DFT results

DFT-HSE06 gives LaPbO in P4/nmm a highest zone-center phonon frequency of the computed cell of 500.3 1/cm.
LDA (VWN) predicts that La2CuAgPt4Zn4 in #10 has a calculated band gap Eg of 0.00 eV.
HISS predicts that NaNiCl3 in #148 (remark: doubtful) has an average electron effective mass of 3.74 mₑ.
DFT-r2SCAN gives LaNi4Ga in #65 an electron-phonon resistivity at 300 K of 19.3 μΩ cm.
DFT (LDA) predicts that AlB4P3As2 in R3m (at 6 GPa) has a cell volume per atom of 13.2 Å³ per atom.
PET-OMAD-S (machine-learned potential) gives ScInZnSe3 in #63 (+1% biaxial strain in the (010) plane) a cell volume per atom of 23.8 Å³ per atom.
MACE-MPA-0 (machine-learned potential) gives NiRh4Al5 in P4/m (remark: doubtful: the cell is unstable against strain in DFT) a G_Hill of 94.25 GPa, a Hill Young's modulus EH of 243.3 GPa, an elastic tensor component C11 of 314.2 GPa, an elastic tensor component C12 of 120.2 GPa, an elastic tensor component C13 of 144.1 GPa and an elastic tensor component C33 of 298.7 GPa.
DFT-r2SCAN gives InGa2N2As in P3m1 (+3.6% biaxial strain in the (10-10) plane) a cell volume per atom of 17.0 Å³ per atom.
DFT-HSE06 gives Ag2AcScSe4 in P2/m a calculated band gap Eg of 1.90 eV.
DFT-HSE06 gives Zr3S5Se in #146 a calculated band gap Eg of 1.56 eV.
DFT-PBEsol gives Rb2Ag2ThO4 in #12 an isotropic aggregate VS of 1.703 km/s and a θD^el of 212.9 K.
DFT-PBEsol predicts that TiNbMoZn in #99 (-3% uniaxial strain along [001]) has a cell volume per atom of 15.4 Å³ per atom.
MACE-MPA-0+D3(BJ) (machine-learned potential) gives Ba2LaRuO6 in #2 (+0.5% biaxial strain in the (100) plane) (remark: not the ground state) a cell volume per atom of 15.9 Å³ per atom. In the lab, unstrained Ba2LaRuO6 (P-1) shows a volume of 15.59 Å³/atom (diffraction).
DFT-r2SCAN gives cubic double perovskite strontium aluminum tantalate (+2% biaxial strain in the (110) plane) a low-frequency dielectric constant of 28.1. Experiment gives unstrained Sr2AlTaO6 (Fm-3m) a static permittivity of 12.
MS1 predicts that HfTi2C3 in P3m1 has a cell volume per atom of 13.1 Å³ per atom.
PBE0-1/3 predicts that AgLi4NBr2 in R-3m (on the lattice of NaLi4NBr2) has a calculated Eg^dir of 2.852 eV.
PET-OMat-S (machine-learned potential) predicts that Lu2ZnC in P63/mmc (remark: without LO-TO splitting) has a highest phonon wavenumber at q = 0 (without LO–TO splitting) of 418 1/cm.
HISS predicts that Co2HfSi2 in #139 (+3.6% shear strain between [100] and [001]) has a frequency of the lowest Γ-point optical mode (negative values denote imaginary frequencies) of 135.4 1/cm.
DFT (LDA) gives Cd4SSe3 in #6 a calculated Eg^dir of 0.544 eV.
DFT-PBEsol gives Heusler TiCo2Ge (+1% biaxial strain in the (110) plane) a cell volume per atom of 12.1 Å³ per atom.
DFT-PBEsol predicts that SrCa3N4H2 in #1 has a compression modulus of 51 GPa.
GAM gives Be2CdZnTe4 in #156 (remark: doubtful) a low-frequency dielectric constant of 10.9.
MACE-MPA-0 (machine-learned potential) predicts that NaAg3HfS4 in #215 has a polycrystalline longitudinal sound velocity of 3.354 km/s, an isotropic aggregate VS of 1.797 km/s and a θD^el of 201.6 K.
WC predicts that PdCuAl2 in #123 has a density of states within about 0.2 eV of the Fermi energy of 0.211 states/eV per atom and an average vF of 10.95 10⁵ m/s.
DFT-r2SCAN gives In2BNAs2 in #8 a cell volume per atom of 18.6 Å³ per atom.
DFT (LDA) predicts that TiFeNiAl in F-43m has a density of states within about 0.2 eV of the Fermi energy of 0.810 states/eV per atom, an average vF of 2.789 10⁵ m/s and a highest spin moment of any atom of 0.000 μB.
DFT (LDA) predicts that NaMnSe2 in #119 has a total magnetic moment per atom of 0.90 Bohr magnetons per atom.
DFT-r2SCAN predicts that La2CrMoO8 in #5 (+1% uniaxial strain along [001]) (remark: doubtful) has an E_strained − E_unstrained of 0.264 meV atom⁻¹ and a uniaxial normal stress (compression negative) of 0.640 GPa.
DFT-HSE06 gives Mo2CuAl in #123 a cell volume per atom of 14.3 Å³ per atom.
r²SCAN+rVV10 predicts that Sn4SSeTe2 in #6 (on the lattice of Ge4SSeTe2) has a frequency of the lowest Γ-point optical mode (negative values denote imaginary frequencies) of 37.27 1/cm.
DFT-PBEsol predicts that Rb2PdS2 in #71 has an average electron effective mass of 0.77 mₑ.
AM05 predicts that Si2GeSn in P3m1 (-2% biaxial strain in the (10-10) plane) has a density of states within about 0.2 eV of the Fermi energy of 0.126 states/eV per atom.